Computed values

When InAl2GeO6 (space group R-3) is calculated with r²SCAN+U, the volume is 11.6 Å³ per atom.
When Ag2HfTiO5 (space group I4/mmm) is calculated with r2SCAN, the volume is 13.3 Å³ per atom.
Experimentally, SnTe (Fm-3m) has a volume of 31.55 Å³/atom (diffraction). When cubic stannous telluride is calculated with r²SCAN+rVV10, the volume is 31.7 Å³ per atom.
We ran r²SCAN+rVV10 on CuSnP (space group C2/m) and found that its volume is 20.5 Å³ per atom.
Experiment gives S (Fddd) a volume of 25.76 Å³/atom (298 K, diffraction). We ran r²SCAN+D4 on S (elemental sulfur) (space group P3_221, trigonal) and found that its volume is 24.3 Å³ per atom.
When Sr3TaO5 (space group P4/mmm) is calculated with r2SCAN, the volume is 16.4 Å³ per atom.
When CuSc2O3(TeO3) (space group Pbcm, orthorhombic) is calculated with r²SCAN+rVV10, the volume is 12.3 Å³ per atom.
When Bi2FePdO6 (space group Pc, monoclinic) is calculated with r²SCAN+U+rVV10, the volume is 13.9 Å³ per atom.
When CaPbSb2O8 (space group P-1) is calculated with r2SCAN, the volume is 12.8 Å³ per atom.
We ran HSEsol on KLi3TiS4 (space group P-43m, cubic) and found that its volume is 24.7 Å³ per atom.
We ran r2SCAN on Sr2Gd2O5 (space group P4/mmm) and found that its volume is 17.5 Å³ per atom.
We ran r²SCAN+U+rVV10 on NiPd2O5 (space group P-3) and found that its volume is 10.3 Å³ per atom.
When Nb5B3 (space group Amm2, orthorhombic) is calculated with r2SCAN, the volume is 13.1 Å³ per atom.
When Mn6TeO12 (space group R-3, rhombohedral) is calculated with r2SCAN, the volume is 10.3 Å³ per atom.
When Ru2O5 (space group C2/c) is calculated with r²SCAN+rVV10, the volume is 10.4 Å³ per atom.
We ran r2SCAN on NaLaReTcO6 (space group R3, rhombohedral) and found that its volume is 12.0 Å³ per atom.